Compound  Symmetry  Case  experiment  Method  Remark  Result
CaV2O4  Fd-3m  -  CaV2O4 (antiferromagnetic low-temperature phase, P21/c): ordered moment = 1.06 μB (for V, neutron powder diffraction)  DFT-PBEsol  -  largest single-site spin moment (m_max) 1.800 μB
CsCuIrCl6  P312  -  -  DFT-PBEsol  -  largest single-site spin moment (m_max) 0.416 μB
ilmenite-type NiTiO3  -  uniaxially strained by +2% along [0001]  unstrained NiTiO3 (trigonal, R-3): ordered moment = 2.2 μB (for Ni, 4.2 K)  mBJ  -  largest single-site spin moment (m_max) 1.792 μB
LiFeSn2O6  R3  spins up-up-down  -  DFT-PBEsol  -  largest single-site spin moment (m_max) 3.948 μB; energy relative to the FM-initialized state -2.707 meV per Fe atom
Cs2LiMnH6  P-3m1  -  -  DFT-HSE06  -  largest single-site spin moment (m_max) 1.756 μB
CaMnTeSO8  P3m1  -  -  DFT-r2SCAN  -  largest single-site spin moment (m_max) 4.537 μB
CdFeC2O6  R-3  FM  -  DFT-PBEsol  -  largest single-site spin moment (m_max) 3.485 μB
MnGeI4  C2/m  -  -  DFT-HSE06  -  largest single-site spin moment (m_max) 4.695 μB
CuV2O6  P-1  +2% uniaxial strain along [001]  CuV2O6 (P-1): ordered moment = 0.72 μB (for Cu, assuming one of two possible magnetic structures, extrapolated to 0 K, by neutron diffraction, on a powder)  SCAN  -  largest single-site spin moment (m_max) 0.684 μB
LuVNO  P4/mmm  under biaxial strain of +4.5% in the (001) plane  -  DFT-PBEsol  -  largest single-site spin moment (m_max) 2.048 μB; E(ε) − E(0) 57.24 meV/atom; average in-plane stress (tensile positive) 16.23 GPa
Rb2CoF6  Fm-3m  uniaxially strained by -3.6% along [001]  -  DFT-HSE06  -  largest single-site spin moment (m_max) 1.009 μB
Sc2Fe3CoSi4  Pma2  -  -  DFT-PBE  -  largest single-site spin moment (m_max) 1.530 μB
Rb2PuO2Cl4  C2/m  +1.6% biaxial strain in the (001) plane  -  PBEsol+U  -  largest single-site spin moment (m_max) 2.357 μB
LiOsAs2O6  R3  -  -  DFT-HSE06  -  largest single-site spin moment (m_max) 2.159 μB
NiMoO4  Cmcm  two-up, two-down spin sequence  NiMoO4 (C2/m): ordered moment = 1.45 μB (for Ni, 1.5 K, neutron powder diffraction)  Hartree-Fock  -  largest single-site spin moment (m_max) 1.869 μB; total energy relative to the ferromagnetically initialised calculation -0.147 meV per Ni atom
KFeSe2  C2/c  -  ordered moment = 3 μB (powder, for Fe, neutron diffraction)  vdW-DF-C09  -  largest single-site spin moment (m_max) 2.684 μB
CdCr2GeO6  R3  lattice fixed to that of CdCr2SnO6  -  WC  -  largest single-site spin moment (m_max) 2.628 μB
BaOsF6  R-3m  at 10 GPa  -  r2SCAN+D3(BJ)-ATM  doubtful: the result may have an error that comes from the set-up or the analysis  largest single-site spin moment (m_max) 1.185 μB
NaLi2MoF6  R-3  -  -  DSH  -  largest single-site spin moment (m_max) 2.681 μB
Na2CuF4  P21/c  -  -  PBEsol+U  -  largest single-site spin moment (m_max) 0.787 μB
Co4NiVS8  R3m  under biaxial strain of +3% in the (0001) plane  -  r2SCAN+rVV10  -  largest single-site spin moment (m_max) 2.213 μB
CoPt2Pd  P4/mmm  magnetic moments in a 90° spiral  -  DFT-PBEsol  -  largest single-site spin moment (m_max) 1.791 μB; N(E) within ~0.4 eV of E_F 1.423 states/eV per atom
CmS2  P21/m  uniaxially strained by -0.8% along [001]  -  MS1  -  largest single-site spin moment (m_max) 6.749 μB
MgMn6Se5Te2  R3m  -  -  DFT-r2SCAN  -  largest single-site spin moment (m_max) 4.502 μB